DFT results

tetragonal TiNi₂Cu [P4/mmm, #123] / r2SCAN meta-GGA / formation energy -0.28 eV per atom
orthorhombic ordered Ga₁.₅Al₀.₅NP [Cmm2, #35] / r2SCAN meta-GGA / formation energy -0.47 eV per atom
monoclinic CsRbThPbS₄ [P2/m, #10] / LDA+SOC (remark: doubtful: it includes the strain energy of another functional's geometry) / formation energy -1.47 eV per atom
rhombohedral Ba₃Zn₃SbAs₂H₃ [R3, #146] / WC / formation energy -0.79 eV per atom
Sr2Au3Ga [Pmm2] / HSE06 hybrid DFT / formation energy -0.67 eV per atom
trigonal barium metaphosphate [P3̄1m, #162] / DFT-LDA (remark: doubtful: it includes the strain energy of another functional's geometry) / formation energy -2.76 eV per atom
BaAuGa3 [I4mm] / PET-MAD-S 1.6 (machine-learned potential) / formation energy -0.61 eV per atom
SrAg2O2 [I41/amd] / r2SCAN+D4 / formation energy -1.30 eV per atom
orthorhombic ordered Mg₀.₇₅Cd₀.₂₅Te₀.₅S₀.₅ [Cmm2, #35] / rSCAN / formation energy -1.15 eV per atom
hexagonal BaCdOS [P6₃mc, #186] / HSE06 hybrid DFT (remark: doubtful: it includes the strain energy of another functional's geometry) / formation energy -1.78 eV per atom
tetragonal Au₂CdSiTe₄ [I4̄2m, #121] / r2SCAN meta-GGA / formation energy -0.15 eV per atom
Mg5Zn2O7 [I4/mmm] / DFT (PBEsol) / formation energy -2.42 eV per atom
rhombohedral Sc₂Rh₃Ge [R3̄m, #166] / MACE-MPA-0 (machine-learned potential) / formation energy -0.88 eV per atom
rhombohedral KNbSe₃ [R3̄, #148] / DFT (PBEsol) / formation energy -0.86 eV per atom
rhombohedral Hf₂TiSe₆ [R3̄, #148] / optB88-vdW (remark: doubtful: it includes the strain energy of another functional's geometry) / formation energy -1.36 eV per atom
hexagonal Sc₂O [P6₃mc, #186] / HSE06 hybrid DFT / formation energy -1.97 eV per atom
rhombohedral CdGaAsS [R3m, #160] / MACE-MPA-0 (machine-learned potential) / formation energy -0.48 eV per atom
tetragonal FeMo₅Ge₂ [P4̄m2, #115] / r2SCAN meta-GGA / formation energy -0.03 eV per atom
trigonal Mo₃S₅Te [P3m1, #156] / revTPSS (remark: doubtful: it includes the strain energy of another functional's geometry) / formation energy -0.53 eV per atom
tetragonal potassium tellurate [I4̄2m, #121] / DFT (PBEsol) / formation energy -1.41 eV per atom
cubic LaAu₄In [F4̄3m, #216] / vdW-DF (remark: doubtful: it includes the strain energy of another functional's geometry) / formation energy -0.42 eV per atom
half-Heusler HfPtGe [F-43m] / r2SCAN meta-GGA / formation energy -1.07 eV per atom
tetragonal strontium digermanide [I4₁/amd, #141] / vdW-DF2 / formation energy -0.46 eV per atom
half-Heusler MgPtSb [F4̄3m, #216] / MS1 / formation energy -0.80 eV per atom
rhombohedral Lu₂AgC [R3̄m, #166] / r2SCAN meta-GGA / formation energy -0.41 eV per atom
Ti3Ru2Zn [P4/mmm] / HSE06 hybrid DFT / formation energy -0.71 eV per atom
rhombohedral ordered LiCd₀.₅Zn₀.₅P [R3m, #160] / DFT (PBEsol) / formation energy -0.49 eV per atom
Ru3Ir [P63/mmc] / HSE06 hybrid DFT (remark: doubtful: it includes the strain energy of another functional's geometry) / formation energy -0.05 eV per atom
trigonal YTlGeBr₆ [P312, #149] / mBEEF / formation energy -1.46 eV per atom
elpasolite Cs₂NaLuCl₆ / DFT (PBEsol) / formation energy -2.17 eV per atom [observed: formation enthalpy = -2390 kJ/mol (ideal cryolite (elpasolite), cubic, single crystal, 298 K, solution calorimetry with thermochemical cycle)]
tetragonal YCu₄Ga₂ [I4/mmm, #139] / WC (remark: doubtful: it includes the strain energy of another functional's geometry) / formation energy -0.28 eV per atom
tetragonal BaCd₂AgSi [I4mm, #107] / SOGGA / formation energy -0.28 eV per atom